First-principles data

tetragonal Cr$_5$Ir (space group P4/mmm) by DFT-r2SCAN (remark: doubtful) => volume 13.2 Å³ per atom
trigonal PtSe$_2$O$_6$F$_2$ (space group P-3) by DFT (LDA) (remark: doubtful: it relaxed to a cell whose proportions differ from the given one's by over 8%) => volume 12.7 Å³ per atom
defect chalcopyrite HgIn$_2$Se$_4$ by DFT-r2SCAN => calculated band gap 1.04 eV [observed: band gap 1.45 eV]
Al5WCo4 (space group P4/mmm) by DFT-PBEsol => energy of formation -0.46 eV per atom
tetragonal Ni$_8$Zn (space group I4/mmm), [110] axis strained uniaxially by +1% by DFT-PBEsol => net moment 0.41 μB per atom
tetragonal ordered W$_{1.5}$Mo$_{1.5}$Pt (space group P-4m2), ε$_{biax}$ = +1.2% in the (001) plane by optPBE-vdW => volume 16.0 Å³ per atom
V3Al2C2N3 (space group R3m) by DFT-r2SCAN => volume 8.7 Å³ per atom
n = 2 Ruddlesden–Popper Sr$_3$Ti$_2$O$_7$ by DFT-PBEsol => energy of formation -3.22 eV per atom
tetragonal Fe$_2$PtNi$_9$ (space group P4/mmm) by EAM (force field) => bulk modulus 176 GPa
Cr2Ru (space group Fd-3m) by DFT-r2SCAN => calculated band gap 0.00 eV
TiTaFePt (space group F-43m), on the lattice of TiTaFeCo by DFT-PBEsol => net moment 0.28 μB per atom
rhombohedral Ga$_4$NAs$_2$Sb (space group R3m) by MS-PBEl => density of states within about 0.2 eV of the Fermi level 0.090 states/eV per atom
H8TiN2F6 (space group P-3m1), at 2 GPa by HSE06+D3 => lattice constant a 5.816 Å, lattice constant c 4.593 Å, density 2.443 g/cm³, mean distance to the nearest neighbour 1.368 Å, shortest distance from F to its first shell of neighbours 1.865 Å, longest distance from F to its first shell of neighbours 2.328 Å [observed: H8TiN2F6 (P-3m1) at ambient pressure: a = 5.92, c = 4.702 Å (diffraction)]
triclinic C$_{18}$H$_{12}$CuS$_{12}$ (space group P-1), ε$_{biax}$ = -0.75% in the (010) plane by HSE06+D3(BJ) => volume 12.1 Å³ per atom [observed: unstrained C18H12CuS12 (P-1): volume 12.90 Å³/atom (293 K, diffraction)]
trigonal ordered GaSi$_{0.5}$Ge$_{0.5}$O$_3$ (space group P31m), at a pressure of 12 GPa by DFT (LDA) => mean electron mass 0.37 electron masses
trigonal ordered Ga$_{0.75}$Al$_{0.25}$Se$_{0.75}$S$_{0.25}$ (space group P3m1), ε$_{biax}$ = -1.5% in the (0001) plane by r2SCAN+D3(BJ) => volume 23.2 Å³ per atom
trigonal Fe$_2$Co (space group P-3m1), ε$_{biax}$ = -1.2% in the (0001) plane by DFT-r2SCAN => density of states within about 0.2 eV of the Fermi level 0.369 states/eV per atom, mean Fermi velocity 6.325 10⁵ m/s, spin polarisation near the Fermi level -31.90 %, largest spin moment on one atom 2.836 μB, orbital moment of the most magnetic element 0.053 μB, energy relative to the unstrained cell 4.525 meV/atom
monoclinic ordered Zr$_{0.5}$Ti$_{0.5}$S$_2$ (space group P2/m), ε$_{biax}$ = +1.5% in the (100) plane by HSE06+D3 => longest distance from Ti to its first shell of neighbours 2.449 Å, strain normal to the (100) plane -0.479 %
monoclinic PdNiGe$_2$ (space group P2$_1$/m), at a pressure of 6 GPa by DFT-HSE06 => volume 14.1 Å³ per atom
AgNi2IO6 (space group R3) by DFT-PBEsol (remark: not the ground state) => shear modulus (Hill average) 32.04 GPa, Young's modulus (Hill average) 89.30 GPa, elastic constant C11 227.7 GPa, elastic constant C12 134.7 GPa, elastic constant C13 98.34 GPa, elastic constant C33 169.7 GPa
monoclinic HfAl$_3$C$_2$N$_2$ (space group C2/m) by HISS => calculated band gap 0.00 eV
CaPAsO6 (space group P312), on the lattice of CaSbAsO6 by HSE12 => calculated band gap 4.51 eV
PoSe2 (space group R-3m), +3% uniaxial strain along [1-100] by DFT-HSE06 => calculated band gap 0.68 eV
Fe3Co4Ga2 (space group P-3m1) by EV93 => calculated band gap 0.00 eV